Q: What does PBEsol give for Na$_6$OSe$_2$ [P-3m1]?
A: The volume is 20.0 Å3/atom.

Experimentally, unstrained WS2 (P63/mmc) has a volume of 17.68 Å³/atom (diffraction).
Task: estimate the vdW-DF result for 2H-WS2 [P63/mmc] (-0.75% biaxial strain in the (0001) plane).
Answer: volume 19.5 Å3/atom

Task: estimate the HSE06 result for InAl$_2$P$_2$As [I-4m2] (under biaxial strain of -4.5% in the (110) plane).
Answer: volume 21.8 Å3/atom

Q: What does MS-PBEl give for Ti$_2$CAs [P6$_3$/mmc]?
A: The volume is 13.3 Å3/atom.

Task: estimate the optB86b-vdW result for TaIrPtNi [I-4m2].
Answer: volume 14.4 Å3/atom

Q: What does PBEsol give for Lu$_2$C [P-3m1]?
A: The volume is 20.1 Å3/atom.

Q: What does PBEsol give for HgMg$_3$Te$_2$Se$_2$ [Amm2]?
A: The volume is 30.1 Å3/atom.

Q: What does r2SCAN give for Eu$_2$FeH$_6$ [Fm-3m]?
A: The volume is 10.7 Å3/atom.

Task: estimate the r2SCAN result for Al$_2$InGaAsSb$_3$ [Amm2].
Answer: volume 29.1 Å3/atom

Q: What does optPBE-vdW give for V$_3$Ru [Immm]?
A: The volume is 13.4 Å3/atom.

Task: estimate the HISS result for InZrCu4 [F-43m].
Answer: volume 14.8 Å3/atom

When AgGaS2 (I-42d) is measured, the volume is 21.30 Å³/atom (diffraction).
Q: What does PET-OMAD-S (machine-learned potential) give for chalcopyrite AgGaS2 [I-42d]?
A: The volume is 21.0 Å3/atom.